First-principles data

[HSE06+D3] hexagonal MoKrI3 in P6_3/mmc: cell volume per atom = 36.7 A^3/atom
[r²SCAN0] tetragonal AlPO4 in I-4: cell volume per atom = 15.4 A^3/atom [experiment: volume 12.94 Å³/atom (diffraction)]
[DFT-PBE] SrCd2Sb2 in P-3m1: cell volume per atom = 31.4 A^3/atom [experiment: volume 30.04 Å³/atom (diffraction)]
[DFT-r2SCAN] trigonal Mn4FeBe7 in P-3m1: cell volume per atom = 9.8 A^3/atom
[r²SCAN+U] orthorhombic LiNiIrO4 in Imma: cell volume per atom = 10.8 A^3/atom
[DFT-r2SCAN] monoclinic K4PbO3 in Cc, no spin: cell volume per atom = 23.0 A^3/atom [experiment: K4PbO3 (Pbca): volume 21.81 Å³/atom (diffraction)]
[DFT-r2SCAN] orthorhombic MgMnSi2 in Pnma: cell volume per atom = 14.4 A^3/atom
[DFT-PBE] Ti3W5Cu6 in P4mm: cell volume per atom = 14.5 A^3/atom